Calculated properties

Calculations on Tl3NbSe4 (I-43m, no. 217) with r2SCAN+rVV10 yield a crystallographic density Dx of 6.99 g/cm^3, an E_hull (compound itself excluded from the hull) of -44 meV atom⁻¹ and an energy of cohesion of 3.76 eV/atom.
Calculations on ScMgTl (P63/mmc) with r2SCAN meta-GGA yield a modulus of rigidity (G) of 40.6 GPa and a Young modulus of 100 GPa.
With r2SCAN meta-GGA, we obtain for GdNb3Mo2H4 (P4/mmm, no. 123) a magnetization M of 0.71 μ_B/atom.
With GW (G₀W₀@HSE06), we obtain for K4Ca2As2Te (I4/mmm, no. 139) (start: HSE06) a theoretical Eg of 2.75 eV.
With r2SCAN meta-GGA, we obtain for ordered K0.5Na0.5BeP (P2_1/m, no. 11) a magnetization M of 0.00 μ_B/atom.
With HSE06, on r2SCAN's cells, we obtain for CsRbTe (Pnma, no. 62) a dE_g/dP (HSE06) of 249.4 meV per GPa.
With r2SCAN meta-GGA, we obtain for CsRbPd (Pnma, no. 62) a V/N of 41.7 Å^3/atom.
With a study of an altermagnet's splitting in HSE06 (with r2SCAN+U+rVV10's k-mesh correction), we obtain for KVBr3 (Imma, no. 74) (remark: from a coarse k-mesh) a HSE06-calculated average altermagnetic (AM) splitting of opposite-spin bands of 0.009 eV.
With r2SCAN+rVV10, we obtain for AuI (P-31m) a V/N of 34.1 Å^3/atom. As measured, AuI (P42/ncm) has a volume of 32.48 Å³/atom (diffraction).
With r2SCAN+U, we obtain for Ba2Fe6O11 (C2/m, no. 12) a V/N of 13.7 Å^3/atom. Measurements on Ba2Fe6O11 (Pnnm) find a volume of 13.97 Å³/atom (diffraction).
With r2SCAN+rVV10, we obtain for KBaAu3Sb2 (R-3m, no. 166) a crystallographic density Dx of 7.98 g/cm^3, an E_hull (compound itself excluded from the hull) of 44 meV atom⁻¹ and an energy of cohesion of 3.49 eV/atom.
Calculations on Zn3AsI3 (Pm, no. 6) with r2SCAN+rVV10 yield a V/N of 30.4 Å^3/atom.
Calculations on Zr4N3 (I4/mmm, no. 139) with r2SCAN meta-GGA yield a formation energy from the elements of -1.68 eV/atom.
With r2SCAN meta-GGA, we obtain for Sr2NiIr3 (P6_3/mmc, no. 194) a maximum on-site magnetic moment of 0.71 μ_B, a magnetization of 0.20 T, a magnitude of the spin polarisation P at the Fermi energy of 29 % and a min(E_non-FM) − EFM of 0.9 meV per magnetic atom.
Calculations on Li7CuO3(O2)4 (Cm, no. 8) with DFT (PBE) yield a V/N of 9.8 Å^3/atom.
With r2SCAN+rVV10, we obtain for SrPb3S4 (Pm-3m, no. 221) a formation energy from the elements of -1.13 eV/atom.
With r2SCAN+rVV10, we obtain for PbCuI3 (R-3, no. 148) an incompressibility of 17 GPa.
Calculations on Sc2IrAl3 (P6_3/mmc, no. 194) with r2SCAN meta-GGA yield a formation energy from the elements of -0.87 eV/atom.
Calculations on B2As (C2/m) with r2SCAN meta-GGA yield a magnetization M of 0.00 μ_B/atom.
With r2SCAN meta-GGA, we obtain for BaPd3Sn2 (P6mm, no. 183) a crystallographic density Dx of 8.51 g/cm^3, an energy of cohesion of 4.13 eV/atom and a density of states at the Fermi level of 0.40 per eV per atom.
With r2SCAN+rVV10, we obtain for CsPdF6 (R-3, no. 148) a V/N of 16.1 Å^3/atom.
With HSE06 hybrid DFT, we obtain for HgPdS2 (Pnnm, no. 58) a theoretical Eg of 1.90 eV.
With an optimally tuned hybrid (PBE-based), we obtain for TlAgHgTe2 (Cmc2_1, no. 36) a tuned SR EXX fraction of 23.8 % and a ⟨r²⟩ − ⟨r⟩² of the Wannier function used for tuning of 4.16 Å².
With r2SCAN meta-GGA, we obtain for Gd3Pt4Se (P4/mmm, no. 123) a modulus of rigidity (G) of 52 GPa and a Young modulus of 136 GPa.